Task: estimate the r2SCAN+rVV10 result for Al₂NP (space group P-4m2, no. 115) (remark: doubtful).
Answer: density of states within about 0.2 eV of the Fermi energy 0.049 states/eV per atom

Q: What does GGA-PBEsol give for Ni?
A: The density of states within about 0.2 eV of the Fermi energy is 1.658 states/eV per atom, the average electron speed at the Fermi level is 2.850 10⁵ m/s, the degree of spin polarisation around E_F is -79.51 %, the G_VRH is 107.2 GPa, the VRH Young's modulus is 278.0 GPa and the C11 is 317.1 GPa.
Experiment gives it a shear modulus of 85.8 GPa, a Young's modulus of 210 GPa (298 K) and a C11 of 250 GPa (298 K).

Q: What does GGA-PBE give for WTiP2I2 (space group P-6m2)?
A: The density of states within about 0.2 eV of the Fermi energy is 1.338 states/eV per atom.

Task: estimate the DFT-LDA result for RhCo3Pt (space group R3m).
Answer: density of states within about 0.2 eV of the Fermi energy 1.355 states/eV per atom, degree of spin polarisation around E_F -26.31 % and largest single-site spin moment (m_max) 1.676 μB